compound & space group & case & functional & remark & result & lab value \\
\hline
Ag$_{3}$K$_{3}$P$_{2}$ & R$\bar{3}$m & - & r²SCAN & - & calculated band-gap energy 1.4 eV & - \\
Rb2PbCd2Se4 & C2/m & +3% uniaxial strain along [010] & r2SCAN+rVV10 & - & energy difference ΔE with respect to the unstrained lattice 3.656 meV per atom; uniaxial normal stress (compression negative) 1.268 GPa & - \\
CoYF$_{6}$ & R$\bar{3}$ & - & r²SCAN & doubtful: the run may have ended in a false, metastable or unconverged electronic or spin state & near-Fermi-level density of states (DOS, window half-width ≈ 0.2 eV) 0.678 states/eV per atom; DOS spin polarization near E$_{F}$ -100 % & - \\
IrCrTa$_{2}$ & P4/mmm & -2.4% biaxial strain parallel to (001) & r2SCAN-L & - & near-Fermi-level density of states (DOS, window half-width ≈ 0.2 eV) 0.647 states/eV per atom; average v$_{F}$ 3.524 10⁵ m/s; energy difference ΔE with respect to the unstrained lattice 12.22 meV per atom; average in-plane normal stress (+ tensile, − compressive) -5.270 GPa & - \\
Pt$_{3}$Mo$_{2}$Mg & P4/mmm & - & SevenNet-l3i5 (machine-learned potential) & - & E$_{f}$ -0.4 eV/atom & - \\
IrY$_{3}$Mg$_{3}$Si$_{2}$ & P$\bar{6}$2m & - & HSE06 & - & near-Fermi-level density of states (DOS, window half-width ≈ 0.2 eV) 0.380 states/eV per atom & - \\
TaTi$_{3}$N$_{2}$ & Imm2 & - & PET-OMat-S (machine-learned potential) & - & lowest optical phonon frequency at Γ (imaginary shown as negative) 144.5 cm⁻¹ & - \\
Cd4SSe2Te & R3m & +2% biaxial strain in the (10-10) plane & HISS & - & atomic volume 30 Å³/atom & - \\
Cd$_{2}$MgS$_{2}$Te & P3m1 & at p = 1.5 GPa & HSE06 & - & calculated band-gap energy 1.0 eV & - \\
MoZrS$_{2}$Te$_{2}$ & P3m1 & - & rev-vdW-DF2 & - & calculated band-gap energy 0.0 eV & - \\
Sc2Co2MnFeGe4 & C222 & - & r²SCAN & not the ground state & near-Fermi-level density of states (DOS, window half-width ≈ 0.4 eV) 0.545 states/eV per atom; DOS spin polarization near E$_{F}$ -15.18 %; highest zone-center phonon frequency of the computed cell 318.0 cm⁻¹; maximum local spin moment 3.392 μB & - \\
CuIrBa$_{2}$ & R3m & - & r²SCAN & - & near-Fermi-level density of states (DOS, window half-width ≈ 0.2 eV) 0.502 states/eV per atom & - \\
Al$_{4}$TaY & F$\bar{4}$3m & - & PET-MAD-S 1.6 (machine-learned potential) & - & K$_{0}$ 108 GPa & - \\
RuIrW$_{2}$ & I4/mmm & at the lattice parameters of W$_{2}$IrCo & PBEsol & without LO-TO splitting & highest Γ-point phonon frequency 238 cm⁻¹ & - \\
AgPd & Pmma & - & vdW-DF3-opt1 & - & atomic volume 16 Å³/atom & - \\
GaAlSrS$_{4}$ & I222 & - & r²SCAN & doubtful & hole eff. mass (directional harmonic avg.) 0.895 m_0 & - \\
ZnHOF & R3m & started as Cm & SevenNet-0 (machine-learned potential) & - & structural energy difference relative to the R3m form 0.00 meV per atom & - \\
Al$_{2}$Mg$_{2}$Se$_{5}$ & P$\bar{3}$m1 & - & LDA & - & atomic volume 23 Å³/atom & - \\
Rh5Sn3 & Cmmm & - & PBEsol & - & E$_{f}$ -0.4 eV/atom & - \\
ZrHfS$_{4}$ & C2/m & - & PBEsol on HSE06 bands + SOC & doubtful & isotropically averaged electron mobility μ$_{e}$ at room temperature 50.18 cm²/(V s); electron mobility μ$_{e}$ in the loading direction at room temperature 60.11 cm²/(V s); average electron mobility perpendicular to the stress at room temperature 45.22 cm²/(V s); hole mobility μ$_{h}$ at room temperature (averaged over directions) 19.24 cm²/(V s); hole mobility along the stress direction at room temperature 10.97 cm²/(V s); average hole mobility perpendicular to the stress at room temperature 23.38 cm²/(V s) & - \\
CdZnMgO$_{3}$ & P1 & - & HSE06 & - & atomic volume 13 Å³/atom & - \\
Pt$_{2}$Si$_{2}$S$_{3}$O$_{3}$ & Cm & - & PBEsol & doubtful: it includes the strain energy of another functional's geometry & E$_{f}$ -1.0 eV/atom & - \\
CdP$_{2}$ (cadmium diphosphide) & Pna2$_{1}$ & - & LDA & - & atomic volume 22 Å³/atom & volume = 23.07 Å³/atom (diffraction) \\
Au$_{2}$Ca$_{4}$AsP & P2/m & - & PET-OMat-S (machine-learned potential) & - & atomic volume 28 Å³/atom & - \\
W$_{5}$TaTi$_{2}$ & C2/m & +4.5% biaxial strain parallel to (001) & EAM (force field) & - & energy difference ΔE with respect to the unstrained lattice 74.53 meV per atom; average in-plane normal stress (+ tensile, − compressive) 14.96 GPa & - \\
RhTiLiGe & F$\bar{4}$3m & - & r²SCAN & - & conduction-band effective mass 0.79 m_0 & - \\
LiLuSiCO6 & R3 & - & WC & - & atomic volume 11 Å³/atom & - \\
Sc$_{4}$CS$_{3}$ & Cmmm & - & PBEsol & - & K$_{0}$ 118 GPa & - \\
Ru$_{5}$CoTa$_{2}$ & I4/mmm & at p = 3 GPa & r²SCAN & - & dilatation ΔV/V -1.003 % & - \\
Ag$_{8}$Cr & I4/mmm & - & r²SCAN & - & near-Fermi-level density of states (DOS, window half-width ≈ 0.2 eV) 0.271 states/eV per atom; DOS spin polarization near E$_{F}$ -11.51 %; maximum local spin moment 4.126 μB & - \\
ZnGa$_{2}$In & R$\bar{3}$m & - & PBEsol & - & near-Fermi-level density of states (DOS, window half-width ≈ 0.2 eV) 0.360 states/eV per atom; average v$_{F}$ 13.32 10⁵ m/s; isotropic shear modulus μ (Hill approximation) 13.41 GPa; E$_{Hill}$ 37.25 GPa; elastic stiffness constant C$_{11}$ 67.07 GPa; elastic stiffness constant C$_{12}$ 44.11 GPa & - \\
Cd$_{2}$Li$_{2}$Rb$_{2}$SeS$_{3}$ & C2 & - & r²SCAN & - & low-frequency dielectric constant 10 & - \\